Calculated properties

Crystal & Space group & Case & Method & Remark & Result & measured \\
\hline
rorisite (CaClF) & - & - & r2SCAN+rVV10 & - & net spin moment 0.00 μB per atom & - \\
Cu3Ta7O19 & P63/m & - & r2SCAN & - & mean atomic volume 11.7 Å^3/atom & - \\
ScSF & I4/m, no. 87 & - & r2SCAN & - & net spin moment 0.00 μB per atom & - \\
HfO2: monoclinic HfO2 with 1 Ag, 1 F and 1 H added, in charge state +2, structure 5483ce & - & - & PBEsol & - & energy relative to the starting structure 0.20 eV & - \\
In3SnI5(0001) surface & P-3m1, no. 164 & - & r2SCAN+rVV10 & - & ionization potential 5.89 eV & - \\
KSrSb & Pnma & - & r2SCAN+rVV10 & - & mean atomic volume 39.2 Å^3/atom & - \\
Be ZIF with Cl at position 2 and H at 4 and 5 & - & - & PBE perturbation theory with r2SCAN-D4 force constants & - & ε(0) 2.20 & - \\
AuCd-type MoIr & - & - & PBE & - & volumetric mass density 15.99 g/cm³; cohesive energy 7.16 eV per atom; total DOS at the Fermi energy 0.69 per eV per atom & - \\
CuPt-ordered Ga2AsP & R3m & - & HSE06 & - & theoretical energy band gap 1.75 eV & GaP0.5As0.5 (alloy, F-43m): band gap 2.05 eV \\
ScOsSi(11-21) surface & P-62m, no. 189 & - & r2SCAN & - & r2SCAN molecular adsorption energy of N2 -1.03 eV & - \\
ErLuNi2I & P63mc & - & r2SCAN & - & formation energy per atom -0.71 eV per atom & - \\
PbThF8 & Pc, no. 7 & - & r2SCAN+rVV10 & - & volumetric mass density 7.18 g/cm³; energy above the convex hull of competing phases 28 meV/atom; cohesive energy 4.92 eV per atom & - \\
BOCl & P21/c, no. 14 & - & r2SCAN+D4 & - & volumetric mass density 2.56 g/cm³ & - \\
Cs2PtAs2 & Cmcm, no. 63 & - & HSE06 & - & theoretical energy band gap 1.42 eV & - \\
1:1:1 Br/Cl/NC-terminated Si(111) surface (ε = +1%) & - & - & LDA & counted from the hydrogen-terminated face & induced surface stress -0.0152 N/m & - \\
AgRhF4 & P21/c & - & r2SCAN & - & mean atomic volume 13.5 Å^3/atom & - \\
Ta2AsSe2 & R3m, no. 160 & - & r2SCAN+D4 & - & interlayer sliding barrier 1.11 meV Å⁻²; sliding barrier ΔE_slide (larger value if there are two inequivalent gaps) 1.11 meV Å⁻² & - \\
ZrPt & Pmma & (100) surface & r2SCAN+rVV10 & - & work function Φ 3.97 eV & - \\
NaTlMg2Cl6 & P-31m, no. 162 & - & HSE06 & - & theoretical energy band gap 5.72 eV & - \\
Ni4GeP & P21/m & - & r2SCAN & - & net spin moment 0.00 μB per atom & - \\
Si: the Si(001) surface with 1 C, 1 Si, 1 Sn and 2 H added, structure df902f & - & - & r2SCAN & - & energy relative to the starting structure -2.64 eV & - \\
Si(111) functionalized with 1/3 ML each of CH3, H and SH under +2% strain & - & - & PBEsol & counted from the hydrogen-terminated face & induced surface stress 0.0735 N/m & - \\
Os2Al2Si & I4/mmm, no. 139 & - & r2SCAN & - & net spin moment 0.00 μB per atom & - \\
cubic ZrV2O7 & Pa-3, no. 205 & - & r2SCAN & - & net spin moment 0.00 μB per atom & - \\
Hf2CuSb3 & P-4m2 & - & r2SCAN+rVV10 & - & mean atomic volume 21.4 Å^3/atom & volume 22.03 Å³/atom (diffraction) \\
Ti2WC3 & C2/m, no. 12 & - & r2SCAN & - & mean atomic volume 10.1 Å^3/atom & - \\
Cs2PtTe2 & Immm, no. 71 & - & rev-vdW-DF2 & - & formation energy per atom -0.84 eV per atom & - \\
LiSiBO4 & C2221, no. 20 & - & r2SCAN & - & theoretical min. direct gap 7.00 eV & - \\
CdCl2 & R-3m & - & r2SCAN+D4, averaged at 300 K & - & average effective mass of holes 1.83 mₑ & - \\
wolframite-type ScTaO4 & P2/c, no. 13 & - & HSE06 & - & theoretical energy band gap 5.83 eV & - \\
BaPdH(010) surface & Cmcm, no. 63 & - & r2SCAN & - & surface formation energy 0.40 J m-2 & - \\
TaS2I2(001) surface & P-1, no. 2 & - & r2SCAN+rVV10 & - & ionisation potential from a semi-local functional 5.24 eV; electron affinity (semilocal DFT) 3.75 eV & - \\